Computed values

HSE06 gives RbMnSnBr5 in C2/c a theoretical minimum direct band gap of 3.41 eV and a theoretical E_gap with SO coupling of 3.15 eV. r²SCAN+rVV10 gives PoO(OH)2 in P2_12_12_1, No. 19 an average volume per atom of 10.6 Å3/atom. r²SCAN+rVV10 gives IF3 in Pnma an energy above the ground-state hull of 101 meV/atom, a cohesive energy Ec of 2.48 eV atom⁻¹, a density of 4.67 g/cm³ and an E_form (SOC) of -1.458 eV atom⁻¹. r²SCAN shifted to the HSE06 gap gives EuAl2As2O7 in R32 a direct absorption onset at α = 1 μm⁻¹ of 2.94 eV, a theoretical energy difference ΔE (absorption onset minus band gap) of 0.01 eV, a direct absorption onset at α = 10 μm⁻¹ of 5.08 eV, a direct optical absorption coefficient α at λ = 589 nm of 0.00 per μm and a η_max of an ideal 0.5 μm thick solar cell (direct transitions only) of 5.1 %. r²SCAN gives the Zr-Co-Pd compound Zr4CoPd in P4/mcc, No. 124 a Zr 4d PDOS at EF (states/eV/Zr atom) of 1.13, a Co 3d PDOS at EF (states/eV/Co atom) of 0.80 and a Pd 4d PDOS at EF (states/eV/Pd atom) of 0.13. r²SCAN predicts that the Ca-Sc-Mg compound CaSc2Mg3 in P4/mmm, No. 123 has a Ca 3d PDOS at EF (states/eV/Ca atom) of 0.72 and a Sc 3d PDOS at EF (states/eV/Sc atom) of 1.06. r²SCAN predicts that KHgP3O9 in P2_12_12_1, No. 19 has a theoretical minimum direct band gap of 3.84 eV and a theoretical E_gap with SO coupling of 3.68 eV. r²SCAN predicts that TiTaNb3 in C2/m has a ρλ along the worst axis of 9.38 ×10⁻¹⁶ Ω m². r²SCAN shifted to the HSE06 gap gives CuScTeO6 in P4_2nm, No. 102 an ordinary-ray index of refraction at a wavelength of 589 nm of 2.99 and a refractive index at 589 nm for light polarized along c of 2.84. r²SCAN gives the Nb-Sn compound NbSn2 in Fddd, No. 70 a K0 of 104 GPa. HSE06 predicts that Ba2InO3F in P4/nmm, No. 129 has a theoretical band gap of 3.62 eV. As measured, it has a band gap of 4.28 eV (powder, diffuse reflectance). r²SCAN predicts that La2Ti3O9 in P21 has a r2SCAN gap without SOC of 3.21 eV. r²SCAN+rVV10 predicts that Tl3Ac2NpSe6 in C2/m has a NN Np–Se separation of 2.96 Å, a NN Ac–Se separation of 3.10 Å and a NN Tl–Se separation of 3.30 Å. r²SCAN+rVV10 gives indium selenide (InSe3) in P1, No. 1 an electron m* at 25° relative to the a axis of 0.24 m_0, an electron effective mass at 16° from [1−1−1] of 1.0 m_0 and an electron effective mass at 11° from [01−1] of 2.7 m_0. r²SCAN+rVV10 gives lithium mercury protactinium chloride (LiHgPaCl6) in P-31c, No. 163 a hole effective mass in the ab plane of 13 m_0 and an effective hole mass along the crystallographic c axis of 7.5 m_0. r²SCAN predicts that the Hf-Cu-Zn compound Hf2CuZn16 in R3m, No. 160 has a K0 of 115 GPa. r²SCAN+rVV10 predicts that CsAuBrCl2 in I4/mmm, No. 139 has a cesium 5p occupation number per atom of 6.0, an occupied Cs 5p band center relative to the valence band maximum of -7.27 eV, a gold 5d occupation number per atom of 9.3, an occupied Au 5d band center relative to the valence band maximum of -3.32 eV, a bromine 4p occupation number per atom of 5.5 and an occupied Br 4p band center relative to the valence band maximum of -2.15 eV. r²SCAN predicts that scandium titanium tantalum oxide (ScTiTaO6) in P4_2nm, No. 102 has an electron density-of-states effective mass of 7.5 m_0, a Nc at room temperature of 5.1e+20 per cm³, a spacing of the two lowest CBs of 0.12 eV, a valence-band hole effective mass of 2.1 m_0, a valence band DOS mass of 2.1 m_0 and a NV (300 K) of 7.7e+19 per cm³. r²SCAN predicts that Mg2Pd2Zn3 in C2/m has an absorption cross section per particle volume (C_abs/V) for a small sphere immersed in water, 400 to 700 nm of 19 μm²/μm³ and an absorption cross section per particle volume (C_abs/V) for a small sphere immersed in water, 700 to 1350 nm of 4.3 μm²/μm³. r²SCAN gives La3InB in Pm-3m a CIELAB lightness of 78, a CIE a* of 3, a colour coordinate b* of 2 and a C* (CIELAB color) of 3. r²SCAN predicts that the Cu-Al compound CuAl in P2_1/m, No. 11 has an avg. Bader charge (Cu) of -1.40 e and an avg. Bader charge (Al) of 1.40 e. r²SCAN gives lanthanum bismuth oxide (LaBiO4) in I4_1/a, No. 88 a theoretical minimum direct band gap of 1.71 eV and a theoretical E_gap with SO coupling of 1.66 eV. HSE06 predicts that C7H8N2OS2 in P-1, No. 2 has a theoretical band gap of 2.59 eV. r²SCAN+rVV10 gives C11H17Br2N3Zn in P-1, No. 2 an energy above the ground-state hull of 161 meV/atom, a cohesive energy Ec of 4.40 eV atom⁻¹ and a density of 2.03 g/cm³.